First-principles data

With HSE06, we obtain for Ga1 In1 S2 Se1 (Cm, No. 8) a V/N of 25.6 Å3/atom.

With HSE06, we obtain for filled β-cristobalite-type CsTaN2 (Fd-3m, No. 227) a calculated band gap of 3.14 eV. As measured, it has a band gap of 2.2 eV (powder, diffuse reflectance).

With r2SCAN, we obtain for zinc-blende CdS (F-43m) (-2% uniaxial strain along [001]) a calculated band gap of 1.49 eV. Experiment gives unstrained CdS (F-43m) a band gap of 2.5 eV.

With rSCAN, we obtain for Br1 H2 K3 (P-3m1, No. 164) (remark: doubtful) a harmonic average of the effective mass of holes over crystal directions of 4.556 m_e.

Calculations on C4 Hf1 Nb2 Ta1 (P3m1, No. 156) with PBEsol (remark: without LO-TO splitting) yield a top zone-centre optical mode of 649 cm⁻¹.

With PBEsol, we obtain for Cr1 Nb1 Ta1 (Imma, No. 74) a formation enthalpy of 0.07 eV/atom.

Calculations on Cr3Si-type Nb3Rh with HSE06 (remark: doubtful: it includes the strain energy of another functional's geometry) yield a formation enthalpy of -0.41 eV/atom.

With HSE06, we obtain for Cu1 Mg2 Ni1 (Fm-3m, No. 225) a density of electronic states g(E) within roughly 0.2 eV on either side of the Fermi level of 0.329 states/eV per atom, an average band velocity magnitude at E_F of 10.46 10⁵ m/s, a VRH shear modulus G of 36.05 GPa, an E_VRH of 93.97 GPa, a c11 of 100.7 GPa and a c12 of 69.04 GPa.

Calculations on Rb2TeS2 (Cmc21) with PBEsol yield a V/N of 30.7 Å3/atom.

Calculations on Br5 Fr1 K4 (Immm, No. 71) (+2.4% uniaxial strain along [010]) with HSE06 yield a calculated direct gap E_g,dir of 5.267 eV.

With rVV10+SOC, we obtain for ordered Mg0.5Hg0.5S0.25Te0.75 (Pmm2, No. 25) a VRH shear modulus G of 11.89 GPa, an E_VRH of 32.28 GPa, a ν_VRH of 0.358, a v_L (polycrystal) of 3.119 km s⁻¹, a speed of sound (shear waves, polycrystal) of 1.468 km s⁻¹ and a θ_D from elastic constants of 154.1 K.

Calculations on Cr6 Si1 Zn1 (P4/mmm, No. 123) with PET-OMat-S (machine-learned potential) yield a B_0 of 112 GPa.

With PBEsol, we obtain for Ba1 Ge1 Ni1 Sn2 (I4mm, No. 107) a c33 of 121.2 GPa, a c44 of 43.43 GPa, a polarization-averaged intraband plasma energy of 4.040 eV, a ħω_p,ab of 4.257 eV, an unscreened plasma frequency along c of 3.568 eV and an orientation-averaged ρλ product of 19.57 10⁻¹⁶ Ω m².

Calculations on scheelite-type scandium orthovanadate with PET-OMAD-S (machine-learned potential) yield a B_0 of 168 GPa. When ScVO4 (zircon, I41/amd) is measured, the bulk modulus is 178 GPa (300 K, high-pressure powder XRD).

Calculations on WSnPtS6 (Cm) with r2SCAN+rVV10 yield a mass density of 6.155 g cm⁻³, an avg. NN distance r_NN of 2.391 Å, a lattice constant a of 18.98 Å, a cell parameter along the b axis of 3.495 Å, a unit-cell parameter c of 5.616 Å and a conventional unit cell angle β of 92.00 °.

With r2SCAN, we obtain for F6 Lu1 W1 (Fm-3m, No. 225) a calculated band gap of 0.00 eV.

Calculations on ordered Cd0.25Zn0.5Hg0.25Se0.25Te0.75 (Cm, No. 8) (+1% biaxial strain in the (001) plane) with HSE06 yield a maximum distance from Te to its first-shell neighbors of 2.826 Å and a strain component in the direction normal to (001) of -1.208 %.

With vdW-DF3-opt2, we obtain for Al5 Rh3 Ru2 (P4/mmm, No. 123) a calculated band gap of 0.00 eV.

Calculations on B1 Lu1 Pt1 Rh2 (P4/mmm, No. 123) with PBEsol yield a c33 of 409.7 GPa, a c44 of 63.99 GPa, a ν_VRH of 0.312, a v_L (polycrystal) of 4.949 km s⁻¹, a speed of sound (shear waves, polycrystal) of 2.588 km s⁻¹ and a θ_D from elastic constants of 354.8 K.

Calculations on Al4 V2 Y1 (I4/mmm, No. 139) with TPSS yield a V/N of 16.6 Å3/atom.

With BEEF-vdW, we obtain for Pd1 Zr2 (I4/mcm, No. 140) a V/N of 20.5 Å3/atom. When Pd1 Zr2 (I4/mmm) is measured, the volume is 19.87 Å³/atom (diffraction).

With PBEsol+D3(BJ), we obtain for Ca1 Cs1 H4 Rb1 (I4mm, No. 107) a θ_D from elastic constants of 246.4 K.

With rVV10, we obtain for AuBr3 (P-1) (at 4.5 GPa) a V/N of 25.9 Å3/atom. When AuBr3 (P21/c) at ambient pressure is measured, the volume is 30.66 Å³/atom (diffraction).

Calculations on Al1 P1 Si1 (R3m, No. 160) (+0.75% biaxial strain in the (11-20) plane) with r2SCAN yield a strain energy E_s of 1.414 meV/atom and an average of the two in-plane principal stresses (tension taken as positive) of 1.475 GPa.

Calculations on ordered SrBa0.5Ca0.5MgPAs (Cm, No. 8) with PBEsol yield a harmonic average of the effective mass of holes over crystal directions of 0.480 m_e, a VRH shear modulus G of 27.17 GPa, an E_VRH of 67.73 GPa, a max. Γ phonon freq. (computed cell) of 332.5 cm⁻¹, a ΔH_mix relative to SrCaMgPAs (Cmc21) and SrBaMgPAs (Cmc21) of 14.56 meV/atom and a ν_VRH of 0.246.

With DD-RSH-CAM, we obtain for K1 Li1 O1 (Cmce, No. 64) a calculated band gap of 6.21 eV.

With LDA, we obtain for ZrPb2S3Se3 (P3m1) a density of electronic states g(E) within roughly 0.2 eV on either side of the Fermi level of 0.228 states/eV per atom.

Calculations on Al1 N3 Sc1 Y1 (P3m1, No. 156) (+1% uniaxial strain along [0001]) with PBEsol yield a lattice constant a of 3.174 Å, a unit-cell parameter c of 7.781 Å, a mass density of 4.961 g cm⁻³, an avg. NN distance r_NN of 2.214 Å, a shortest N nearest-neighbour distance of 2.144 Å and a maximum distance from N to its first-shell neighbors of 2.347 Å.

Calculations on Li2ZnSnTe4 (I-42m) with PET-OMat-S (machine-learned potential) yield a formation enthalpy of -0.57 eV/atom.

With r2SCAN, we obtain for ordered Cd0.5Hg0.5S0.25Te0.75 (P3m1, No. 156) a V/N of 32.9 Å3/atom.

With LDA, we obtain for TaMoSi2 (Pmm2) a density of electronic states g(E) within roughly 0.2 eV on either side of the Fermi level of 0.536 states/eV per atom and an average band velocity magnitude at E_F of 4.822 10⁵ m/s.

With PET-OMat-S (machine-learned potential), we obtain for B2 Co2 Ta1 (Fmmm, No. 69) a V/N of 9.6 Å3/atom.